First-principles data

LiHV2O6 (R3) | PBE | formation enthalpy: -1.9 eV atom⁻¹
FeMnSe2 (P-4m2) | LDA | density of states within about 0.2 eV of the Fermi energy: 0.880 states/eV per atom | mean magnitude of the group velocity on the Fermi surface: 2.143 10⁵ m/s | near-E_F spin polarization: -32.00 % | max. atomic spin moment m_s: 1.154 Bohr magnetons
AsB6N3P2 (Cm), +2% equibiaxial strain in (001) | MACE-MPA-0 (machine-learned potential) | elastic strain energy: 9.572 meV/atom | mean in-plane stress (negative in compression): 8.221 GPa
GeO8PbSi2 (C2) | r2SCAN | formation enthalpy: -2.1 eV atom⁻¹
NbS2Se6W3 (Cm), +1.6% equibiaxial strain in (001) | PBE+D3(BJ) (remark: doubtful: the average over energy may be far from the value at the Fermi level itself, and can even change the other way) | density of states within about 0.4 eV of the Fermi energy: 0.271 states/eV per atom
MoRuSi (F-43m), on the lattice of MoCoSi | PBEsol | bulk modulus B_0: 403 GPa
WC-type niobium nitride | PBE | mean atomic volume: 11 A^3/atom [experimental value: volume = 10.44 Å³/atom (diffraction)]
Ti3Co2Al2 (C2/m), +0.75% biaxial strain in the (001) plane | PBEsol | cell parameter a: 10.46 Å | b: 2.916 Å | c-axis lattice parameter: 6.547 Å | density: 5.409 g/cc | nearest-neighbor distance averaged over all atoms: 2.516 Å | minimum distance from Al to its nearest neighbors: 2.474 Å
orthorhombic barium orthosilicate | HSE06@PBE | computed minimum direct energy gap: 6.649 eV
Al2C3Ta5 (R-3m) | SevenNet-l3i5 (machine-learned potential) (remark: without LO-TO splitting) | highest-frequency Γ mode without LO–TO splitting: 626 1/cm
zinc blende ZnS (F-43m) | r2SCAN | density: 4.140 g/cc | nearest-neighbor distance averaged over all atoms: 2.333 Å | cell parameter a: 5.387 Å | average nearest-neighbor distance at the 4-coordinate S site: 2.333 Å [experimental value: density = 4.08 g/cm³ (cubic), a = 5.409 Å (cubic)]
PtS2 (P-3m1) | r2SCAN (remark: doubtful: the gap is so narrow that the bands may be crossed or inverted) | computed minimum direct energy gap: 0.840 eV